We ran LAK on CrGe2 (No. 180) and found that its cell volume per atom is 14.0 Å³ per atom.

When monoclinic cobalt diarsenide (+1% uniaxial deformation along [010]) is calculated with DFT (PBEsol), the E_strained − E_unstrained is 1.525 meV/atom and the longitudinal stress in uniaxial tension (+) or compression (−) is 3.229 GPa.

When A15 vanadium-gallium (+3% equibiaxial strain in (001)) is calculated with PBEsol+DMFT, the calculated electronic band gap is 0.00 eV. As measured, unstrained V3Ga (Pm-3n) has a band gap of 0 eV (a metal, no gap).

We ran DFT-LDA on tetragonal perovskite SRO (No. 140) (+1% (110) biaxial strain, out-of-plane dimension fixed) and found that its mean density of states in a window of roughly ±0.2 eV centred on EF is 0.673 states/eV per atom, its spin polarisation of the electronic states near the Fermi level is -9.61 % and its largest local spin magnetic moment μ_spin is 0.964 μ_B. In the lab, unstrained SrRuO3 (Pnma) shows an ordered moment of 1.4 μB (for Ru, neutron powder diffraction).

We ran PET-OMAD-S (machine-learned potential) on ordered ZnSe0.5Te0.5 (No. 166) and found that its min. optical phonon freq. at Γ (imag. as negative) is 17.80 cm-1.

We ran PET-MAD-S 1.6 (machine-learned potential) on NbVN2 (No. 174) and found that its ΔHf is -1.33 eV atom⁻¹.

When Cs3K2AuSb2 (No. 166) (+2.4% equibiaxial strain in (0001)) is calculated with r2SCAN+D3(BJ), the static dielectric constant κ is 12.2.

We ran DFT (PBEsol) on FeMn3Al4 (P4/mmm) (remark: doubtful: it relaxed to a cell whose proportions differ from the given one's by over 8%) and found that its ΔHf is -0.26 eV atom⁻¹.

When TiMnCoSn (No. 216) is calculated with DFT-LDA, the ΔHf is -0.33 eV atom⁻¹.

When Cd2PbS3 (P63mc) is calculated with SCAN+rVV10 (remark: doubtful: it includes the strain energy of another functional's geometry), the ΔHf is -0.62 eV atom⁻¹.

We ran PET-MAD-S 1.6 (machine-learned potential) on lithium hexafluoroplumbate (No. 162) (remark: without LO-TO splitting) and found that its highest Γ-point phonon frequency is 520 cm-1.

When Ti3Si (No. 59) is calculated with r2SCAN meta-GGA, the intrinsic resistivity at 300 K is 67.9 μΩ·cm.

We ran GFN1-xTB (tight binding) on Ag4ICl3 (Pm-3m) (remark: doubtful: the cell and its end members may not have kept one structure) and found that its alloy formation enthalpy from the Fm-3m parent compounds AgCl and AgI is -8.587 meV/atom.

We ran PET-OMat-S (machine-learned potential) on Fe9Zn2Cd (No. 65) and found that its θD from the mean sound velocity is 489.5 K.

When PtGeS (No. 198) is calculated with DFT (PBEsol) (remark: doubtful), the electron effective mass m* is 1.90 m_e.

When SrCu2Al (No. 12) is calculated with r2SCAN meta-GGA, the cell volume per atom is 21.1 Å³ per atom.